According to PBEsol, half-Heusler TiPdSn [F4̄3m] (remark: without LO-TO splitting) has a top optical phonon of 221 cm⁻¹. At the PBEsol level, B2 MgLa (+1% [001] uniaxial strain) (remark: without LO-TO splitting) shows a top optical phonon of 204 cm⁻¹. At the MACE-MPA-0 (machine-learned potential) level, rhombohedral TiVC [R3m] (remark: without LO-TO splitting) shows a top optical phonon of 566 cm⁻¹. At the PBEsol level, 3R-CuAlO₂ (pressurized to 6 GPa) (remark: without LO-TO splitting) shows a top optical phonon of 781 cm⁻¹. Experimentally, CuAlO2 (delafossite, R-3m) at ambient pressure has a highest zone-centre phonon of 767 cm⁻¹ (powder, Raman spectroscopy). According to PET-OMAD-S (machine-learned potential), scheelite-type CaWO₄ (remark: without LO-TO splitting) has a top optical phonon of 897 cm⁻¹. Experiment gives it a highest zone-centre phonon of 910 cm⁻¹ (spontaneous Raman). At the PBEsol level, trigonal InAl₂N₃ [P3̄m1] (remark: without LO-TO splitting) shows a top optical phonon of 701 cm⁻¹. According to PET-OMAD-S (machine-learned potential), KInTe2 [I4/mcm] (remark: without LO-TO splitting) has a top optical phonon of 183 cm⁻¹. At the PBEsol level, pyrite-type PtSb₂ (remark: without LO-TO splitting) shows a top optical phonon of 195 cm⁻¹. In experiments on it, the highest zone-centre phonon is 202 cm⁻¹ (single crystal, 295 K, far-infrared reflectivity). At the PBEsol level, cubic Li₃Bi (remark: without LO-TO splitting) shows a top optical phonon of 321 cm⁻¹. At the PBEsol level, rhombohedral AlBAs₂ [R3m] (pressurized to 15 GPa) (remark: without LO-TO splitting) shows a top optical phonon of 696 cm⁻¹. According to PBEsol, cubic TlI [Fm3̄m] (remark: without LO-TO splitting) has a top optical phonon of 55 cm⁻¹. As measured, TlI (CsCl type, Pm-3m) has a zone-centre TO phonon of 53 cm⁻¹ (infrared absorption). At the PBEsol level, α-LiFeO2-type LiInO₂ (remark: without LO-TO splitting) shows a top optical phonon of 544 cm⁻¹.